First-principles data

| formula | space group | functional | remark | average volume per atom [Å^3/atom] | measured |
|---|---|---|---|---|---|
| HfZr3O8 | I-42m | PBE | - | 11.4 | - |
| Mg2AsCl | R3m | SevenNet-l3i5 (machine-learned potential) | doubtful: it relaxed to a cell whose proportions differ from the given one's by over 8% | 26.4 | - |
| ScAgGe | P$\bar{6}$2m, hexagonal | PET-OMat-S (machine-learned potential) | - | 18.7 | - |
| zinc-blende SiGe | F-43m | PBEsol | - | 21.5 | - |
| Si$_{7}$Ge | R3, rhombohedral | MACE-MPA-0 (machine-learned potential) | - | 18.7 | - |
| In3P2As | I4/mmm | r²SCAN | - | 21.5 | - |
| Zr$_{5}$SiSb$_{3}$ | P6$_{3}$/mcm, hexagonal | MACE-MPA-0 (machine-learned potential) | - | 21.1 | - |
| CaFe2PAs | I4mm | PBE | - | 15.5 | - |
| Pt$_{2}$Co$_{3}$Ni$_{3}$ | C2/m, monoclinic | MACE-MPA-0 (machine-learned potential) | - | 12.4 | - |
| IrCoCdSi | P4mm | PET-OMat-S (machine-learned potential) | - | 14.0 | - |
| α-PbO2-type SnO2 | Pbcn | PBEsol | - | 11.9 | SnO2 (P42/mnm): volume = 11.91 Å³/atom (diffraction) |
| rock-salt CsCl | - | vdW-DF-C09 | - | 40.0 | volume = 43.24 Å³/atom (diffraction) |
| ThAg$_{2}$ | P6/mmm, hexagonal | PET-MAD-S 1.6 (machine-learned potential) | - | 23.1 | volume = 22.65 Å³/atom (diffraction) |
| RuIr$_{3}$Si$_{8}$ | Cmmm, orthorhombic | PET-OMAD-S (machine-learned potential) | - | 15.1 | - |
| CsAgF$_{3}$ perovskite | - | PBE | - | 19.0 | volume = 17.94 Å³/atom (diffraction) |
| AlBN$_{2}$ | P$\bar{4}$m2, tetragonal | rSCAN | - | 8.0 | - |
| SiC$_{3}$ | R3m, rhombohedral | PBEsol | - | 8.0 | - |
| SrCuNiAs2 | I-4m2 | PBEsol | - | 17.7 | - |
| CdHgTe$_{2}$ | P3m1, trigonal | r²SCAN | - | 35.5 | - |
| Th$_{2}$CeO$_{6}$ | Immm, orthorhombic | r2SCAN+D4 | - | 14.2 | - |
| TiNiGe | Pnma | PBE | - | 14.0 | - |
| Y2S3 | Pbcn | PBEsol | - | 23.6 | Y2S3 (P21/m): volume = 23.57 Å³/atom (293 K, diffraction) |
| TiNbGe$_{2}$Si$_{2}$ | C2, monoclinic | PBE | - | 15.4 | - |
| MgCo$_{6}$Ge$_{6}$ | P6/mmm, hexagonal | r²SCAN | - | 12.8 | volume = 13.27 Å³/atom (diffraction) |
| SnGe | P$\bar{3}$m1, trigonal | PBEsol | - | 28.6 | - |
| Na3LiF4 | Pm-3m | r2SCAN+rVV10 | - | 11.1 | - |
| Ag2Ga2S3Se | P1 | PET-OMat-S (machine-learned potential) | - | 23.0 | - |
| Ge$_{3}$Si | Cm, monoclinic | PBEsol | - | 22.1 | - |
| Ag$_{4}$SO | P$\bar{4}$3m, cubic | PBE | - | 22.2 | - |
| Ba4TiFeTa2O12 | I4/mmm | r²SCAN | - | 13.5 | - |
| ZnTi$_{4}$As$_{4}$Se | I4/mmm, tetragonal | PBEsol | - | 19.4 | - |
| K$_{2}$NaScF$_{6}$ | P4/mmm, tetragonal | PET-MAD-S 1.6 (machine-learned potential) | - | 15.1 | K2NaScF6 (Fm-3m): volume = 15.20 Å³/atom (diffraction) |